DFT results

| crystal | symmetry | system | observed | functional | remark | result |
|---|---|---|---|---|---|---|
| ReS3TaTe | P3m1, No. 156 | - | - | HSE06+D3(BJ) | - | density of states within about 0.2 eV of the Fermi level 0.329 states/eV per atom; spin polarisation near the Fermi level -40.69 %; shear modulus (Hill average) 25.86 GPa; Young's modulus (Hill average) 68.91 GPa; elastic constant C11 136.6 GPa; elastic constant C12 95.01 GPa |
| Ba2IrO6Pd | Fm-3m, No. 225 | on the lattice of Ba2IrNiO6 | - | DFT-PBEsol | - | net magnetic moment 0.31 μB per atom |
| I2Sr2Te | P-3m1, No. 164 | -1% biaxial strain in the (0001) plane | - | vdW-DF-cx | without LO-TO splitting | highest zone-center phonon frequency 159 cm⁻¹ |
| AgCCo3 | Pm-3m, No. 221 | - | - | DFT (r2SCAN) | - | density of states within about 0.2 eV of the Fermi level 0.398 states/eV per atom; spin polarisation near the Fermi level -31.70 %; largest spin moment on one atom 1.698 μB |
| double perovskite Ba2MnO6W | - | - | ordered moment = 4.5 μB (for Mn, give or take 0.1, at 2 K, by neutron diffraction, on a powder) | HSE12s | not the ground state | largest spin moment on one atom 4.482 μB |
| Co3NiRh2 | C2/m, No. 12 | - | - | HSE12s | - | density of states within about 0.2 eV of the Fermi level 0.282 states/eV per atom; spin polarisation near the Fermi level -4.18 %; largest spin moment on one atom 2.549 μB |
| AlCuTe2 | R3m, No. 160 | - | - | TPSS | doubtful: it includes the strain energy of another functional's geometry | formation energy -0.21 eV per atom |
| InGa3As4 | Pm | - | - | r2SCAN+SOC | - | volume 24.1 Å³ per atom |
| SZn | P3m1, No. 156 | +2% biaxial strain in the (10-10) plane | - | DFT-PBEsol | - | lowest optical phonon at the zone centre (negative if imaginary) 27.03 cm⁻¹ |
| C2Mn3Sn2V | P3m1, No. 156 | on the lattice of VMn3Ga2C2 | - | DFT-PBEsol | doubtful; without LO-TO splitting | highest zone-center phonon frequency 761 cm⁻¹ |
| GeSiTi | F222, No. 22 | - | - | DFT (r2SCAN) | - | formation energy -0.44 eV per atom |
| InAl2NP2 | I-4m2 | - | - | MS2 | - | formation energy -0.53 eV per atom |
| CdK2O2 | I4/mmm, No. 139 | - | - | MACE-MPA-0 (machine-learned potential) | - | lowest optical phonon at the zone centre (negative if imaginary) 81.84 cm⁻¹ |
| BaGaPtSr | R3m, No. 160 | - | - | WC | - | volume 34.7 Å³ per atom |
| LuTlSe2 | R-3m | - | - | PBE0@PBE | - | calculated band gap 1.99 eV |
| O1-NiO2 | P-3m1, No. 164 | -0.75% uniaxial strain along [1-100] | - | r2SCAN+D3(BJ) | - | volume 9.7 Å³ per atom |
| ordered Cd0.25Hg0.5Zn0.25S | Cm, No. 8 | - | - | DFT (r2SCAN) | - | mean distance from S to its 4 nearest neighbours 2.505 Å |
| SiSSe | Cmmm | - | - | rev-vdW-DF2 | - | lowest optical phonon at the zone centre (negative if imaginary) 41.87 cm⁻¹; mean lattice thermal conductivity at 300 K 7.781 W/(m K); mean lattice thermal conductivity at 300 K with a single isotope of each element 8.118 W/(m K) |
| CaSe4W | I41/a, No. 88 | - | - | DFT (r2SCAN) | - | mean electron effective mass 0.76 electron masses |
| GaAl3BAs5 | R3m | - | - | hybrid DFT (HSE06) | - | lattice constant a 3.898 Å; lattice constant c 48.08 Å; density 4.220 g/cm³; mean distance to the nearest neighbour 2.338 Å; shortest distance from Ga to its first shell of neighbours 2.414 Å; longest distance from Ga to its first shell of neighbours 2.445 Å |
| BiBr5INa2Tl | P1, No. 1 | - | - | vdW-DF-C09 | doubtful: it includes the strain energy of another functional's geometry | formation energy -1.34 eV per atom |
| ordered Cs0.5K0.5RbTe | P-3m1, No. 164 | - | - | DFT-PBEsol | - | calculated smallest direct gap 1.543 eV |
| ordered Sr0.5Ca0.5YAu2Zn2 | C2/m, No. 12 | +1.2% biaxial strain in the (001) plane | - | MACE-MPA-0 (machine-learned potential) | - | volume 23.2 Å³ per atom |
| MoPt2-type Pt2W | - | -2.25% uniaxial strain along [100] | - | DFT-PBEsol | - | volume 14.8 Å³ per atom |
| CuPt3 | Pmmm | - | - | vdW-DF-C09 | - | formation energy -0.04 eV per atom |
| InB4N5 | I-4m2 | - | - | DFT-PBEsol | - | formation energy -0.72 eV per atom |
| Hf3Sn | Pm-3m | - | - | HISS | without LO-TO splitting | highest zone-center phonon frequency 156 cm⁻¹ |
| Ag4Cl5Na | I4/mmm, No. 139 | -0.75% uniaxial strain along [001] | - | hybrid DFT (HSE06) | without LO-TO splitting | highest zone-center phonon frequency 196 cm⁻¹ |
| cubic Cl2Sr | - | +2.4% biaxial strain in the (111) plane, other dimensions held | unstrained Cl2Sr (Fm-3m): band gap = 7.5 eV (Cl K and L2) | HSE03 | - | calculated smallest direct gap 6.492 eV |
| ordered AgI0.75Cl0.25 | Pm-3m, No. 221 | - | - | PET-OMAD-S (machine-learned potential) | - | formation energy -0.28 eV per atom |
| α-GeTe | - | +0.75% shear strain between [0001] and [1-100] | - | DFT-PBEsol | - | energy relative to the unstrained cell 0.184 meV/atom; shear stress 0.302 GPa |
| Zr3S4Te2 | P3m1 | - | - | vdW-DF3-opt2 | - | calculated band gap 0.00 eV |